Computed values

At the PET-OMAD-S+D3(BJ) (machine-learned potential) level, ordered Mg0.25Hg0.25Zn0.5Te0.25Se0.75 (Cm) (Cm order with 50% unlike pairs) shows an E_form of -0.54 eV per atom. At the GGA-PBEsol level, ScIrTiSi2 (C2/m) shows an E_form of -0.95 eV per atom. At the r²SCAN level, Sc3VRu4 (R-3m) shows an E_form of -0.56 eV per atom. According to GGA-PBEsol, LaYAgAl (P4mm) has an E_form of -0.35 eV per atom. According to vdW-DF-C09, Co3CuN (Pm-3m) has an E_form of -0.11 eV per atom. At the GGA-PBEsol level, Cd4AsSe2I (Aem2) shows an E_form of -0.42 eV per atom. At the r²SCAN+SOC level, LaCuAuGa2 (I-4m2) shows an E_form of -0.61 eV per atom. At the r²SCAN level, RhCu2Al3 (P-3m1) shows an E_form of -0.57 eV per atom. According to r²SCAN, Rb3NiH6 (Fm-3m) has an E_form of -0.17 eV per atom. According to r²SCAN, In2Al4P3Bi3 (P3m1) has an E_form of -0.20 eV per atom. According to GGA-PBEsol, Ga4GeSb2Te (Fmm2) (Fmm2 order) has an E_form of -0.13 eV per atom. At the HSE level, Hf3WCo2Ge3 (Amm2) shows an E_form of -0.46 eV per atom. According to PET-OMat-S (machine-learned potential), ScTiRu (P-62m) has an E_form of -0.38 eV per atom. At the r²SCAN+D3(BJ) level, LiCdCl3 (C2/m) shows an E_form of -1.59 eV per atom. According to PET-OMat-S (machine-learned potential), Ca2Cu3AlGe4 (P-4m2) has an E_form of -0.39 eV per atom. According to MS-B86bl, Pr2O2S (P-3m1) (remark: doubtful: the cell isn't fully relaxed) has an E_form of -3.14 eV per atom. Experiment gives it a formation enthalpy of -1743 kJ/mol (powder, average of compiled experimental values). At the MACE-MPA-0 (machine-learned potential) level, A15 Cr3Os shows an E_form of 0.03 eV per atom. According to GGA-PBEsol, Ge5SnSe4Te2 (Pmm2) has an E_form of -0.05 eV per atom. At the HSE level, Ca2HfSnPN3 (Pm) (remark: doubtful: it includes the strain energy of another functional's geometry) shows an E_form of -0.82 eV per atom. According to BEEF-vdW, SnVS3Se (Pm) (remark: doubtful: it includes the strain energy of another functional's geometry) has an E_form of -0.52 eV per atom. At the GGA-PBEsol level, HfTi2Cr2N5 (R3m) (R3m order with 10% unlike pairs) (remark: not the ground state) shows an E_form of -1.31 eV per atom. According to r²SCAN, BaSnHf2O6 (Fm-3m) has an E_form of -3.09 eV per atom. According to r²SCAN, Co2Ni3Si10 (Immm) has an E_form of -0.42 eV per atom. According to RPA@r²SCAN, CaZr2Mo (P4/mmm) has an E_form of 0.19 eV per atom.